Within DFT-r2SCAN, tetragonal RhLaGe₃ (space group I4mm) is found to have a volume of 19.9 Å³ per atom.
orthorhombic C₃H₆S₃ (space group Pmn2₁) was studied in r²SCAN+D4, where its net moment equals 0.00 μB per atom.
Within DD-r²SCANH with spin-orbit coupling, orthorhombic ordered TlTe₀.₅S₁.₅ (space group Pnma) is found to have a calculated band gap of 1.76 eV. Experiment gives it a smallest direct gap of 1.61 eV (UV/Vis/NIR absorption).
orthorhombic Gd₂RbF₇ (space group Cmmm) was studied in DFT-PBE, where its largest atomic moment equals 6.80 μB, its magnetisation equals 0.00 T and its lead of parallel spins over the best other order equals -1 meV per magnetic atom.